{"compound": "IrTe2", "space_group": "C2/m", "method": "r²SCAN", "atomic volume [Å3/atom]": 24.3, "measured": "IrTe2 (C2): volume = 23.77 Å³/atom (100 K, diffraction)"}
{"compound": "SnAu3", "space_group": "No. 139", "method": "r²SCAN", "atomic volume [Å3/atom]": 19.0}
{"compound": "B31 rhodium monosilicide", "method": "r²SCAN", "atomic volume [Å3/atom]": 13.7, "measured": "RhSi (P21/c): volume = 13.04 Å³/atom (diffraction)"}
{"compound": "CuNa3O2", "space_group": "No. 72", "method": "r²SCAN", "atomic volume [Å3/atom]": 13.4}
{"compound": "Cd2Ag3", "space_group": "No. 43", "method": "r²SCAN", "atomic volume [Å3/atom]": 18.5}
{"compound": "PbGe3Se4", "space_group": "No. 6", "method": "r2SCAN+rVV10", "atomic volume [Å3/atom]": 24.8}
{"compound": "cotunnite-type barium diiodide", "method": "optB86b-vdW", "atomic volume [Å3/atom]": 41.2, "measured": "volume = 42.18 Å³/atom (diffraction)"}
{"compound": "orthorhombic lutetium orthoaluminate", "method": "HSE06", "atomic volume [Å3/atom]": 9.9}